Simulation summary

formula, space group, functional, average volume per atom [Å3/atom], expt.
Ti4BeSi3, I4/mcm, DFT (r2SCAN), 14.2, -
Y4Rh4Si7, Cmme, DFT (r2SCAN), 18.0, -
TiCu4Te2, R-3m, rev-vdW-DF2, 18.5, -
ScMnSi, P-62m, DFT (PBE), 15.7, -
WNi4, I4/m, DFT (r2SCAN), 11.4, volume 11.67 Å³/atom (diffraction)
BaHfF6, Cmme, DFT (r2SCAN), 14.8, -
Gd2Sb, I4/mmm, DFT (PBE), 29.2, -
Sr4Co2O7, C2/m, r2SCAN+U, 13.8, -
BaI2, Pnma, DFT (PBE), 59.4, -
PbGa2Br8, C2/m, rev-vdW-DF2, 34.7, -
Ho2NiPt7, P4/mmm, DFT (r2SCAN), 16.2, -
Na4O(N3)2, Cmce, DFT (r2SCAN), 14.6, -